Calculated properties

Formula & Symmetry & Case & Method & Remark & Result & experiment \\
\hline
cubic calcium orthostannate (Ca2SnO4) & Fd-3m, No. 227 & - & HSE & - & formation energy per atom -2.4 eV atom⁻¹ & - \\
zinc silicate phase III(210) slab & - & - & r²SCAN & - & ionization potential (IP) 7.3 eV & - \\
tetragonal K2MgSnS4(101) slab & I-4, No. 82 & - & r²SCAN & - & E_surf 0.5 J m-2 & - \\
orthorhombic TiPdCu2(021) slab & Pmmn, No. 59 & - & r²SCAN & - & work function Φ 4.5 eV & - \\
tetragonal Li2CaHfF8 & I-4, No. 82 & - & r²SCAN & - & formation energy per atom -3.9 eV atom⁻¹ & - \\
triclinic Pt7Sn8MoS8 & P1, No. 1 & - & r²SCAN & - & formation energy per atom -0.6 eV atom⁻¹ & - \\
monoclinic TiV5C4(101) slab & C2/m, No. 12 & - & GGA-PBEsol & - & work function Φ 4.6 eV & - \\
WPd3 & I4/mmm & - & r²SCAN & - & G 98 GPa; Young's modulus E 259 GPa & - \\
Ba3MoO6 & P21/c & no spin & r²SCAN & - & formation energy per atom -2.8 eV atom⁻¹ & - \\
orthorhombic Bi2S2ICl & Pmm2, No. 25 & - & r²SCAN+D4 & - & mass density 5.59 g/cm3; E_hull (compound itself excluded from the hull) 50 meV/atom & - \\
monoclinic RbBiO2 & C2/c, No. 15 & - & HSE06+D3 & - & calculated Eg 3.0 eV & - \\
monoclinic Ba3RuO6 & P21/c, No. 14 & - & r²SCAN+rVV10 & - & maximum local moment m_max 1.04 μ_B; net magnetization 0.00 T; lowest energy among non-FM spin configurations, referenced to FM -1 meV per magnetic atom & - \\
NiPdSi2 & P21/m & dilute Hg solute & GGA-PBEsol & - & Si-site substitutional solution enthalpy of Hg 1.29 eV; enthalpy of solution of Hg substituting for Si at the solubility limit 1.29 eV; ΔV per Hg-for-Si substitution 7.4 Å³ & - \\
Ba2F5 & Ibam & - & r²SCAN+rVV10 & - & elongation of the equilibrium crystal shape 1.027; flatness of the equilibrium crystal habit 1.11; area-weighted mean surface energy from the Wulff construction 0.54 J m-2; formation energy at a particle size of 5 nm -3.557 eV atom⁻¹; sphericity of the Wulff shape 0.95 & - \\
trigonal Y2ScN3 & P-3m1, No. 164 & - & HSE & - & calculated minimum vertical gap between the valence and conduction bands 1.63 eV; calculated SOC-corrected band gap 0.97 eV & - \\
rhombohedral Sc4HfN4 & R-3m, No. 166 & - & r²SCAN & - & G 96 GPa; Young's modulus E 240 GPa & - \\
orthorhombic Sn16O31S(110) slab & Fmm2, No. 42 & - & r²SCAN & - & E_surf 1.6 J m-2 & - \\
monoclinic ScRe2O6 & P21/c, No. 14 & - & r²SCAN & - & mass density 8.51 g/cm3; E_hull (compound itself excluded from the hull) 4 meV/atom; E_coh per atom 6.30 eV atom⁻¹; total DOS at the Fermi energy 0.33 per eV per atom & - \\
beta-gallium(II) sulfide & P63/mmc, No. 194 & - & HSE & - & calculated minimum vertical gap between the valence and conduction bands 2.71 eV & smallest direct gap 2.92 eV (modulated reflectance at room temperature) \\
trigonal Mg2Rh3Bi & P-3m1, No. 164 & neutral point defect Va(Mg) & r²SCAN & - & vacancy-induced change in total magnetic moment 0.00 μ_B & - \\
tetragonal TbNi2P2 & I4/mmm, No. 139 & - & r²SCAN & 4f moments left out & magnetic moment per atom 0.0 μ_B/atom & - \\
orthorhombic NaSi2N3 & Cmc21, No. 36 & - & r²SCAN+rVV10 & - & cell volume per atom 10 Å^3/atom & volume 10.59 Å³/atom (293 K, diffraction) \\
orthorhombic Ag3PTe4 & Pmn21, No. 31 & - & HSE & - & cell volume per atom 31 Å^3/atom & - \\
cubic Li2PdSb(311) slab & Fm-3m, No. 225 & - & r²SCAN+rVV10 & - & E_surf 0.8 J m-2 & - \\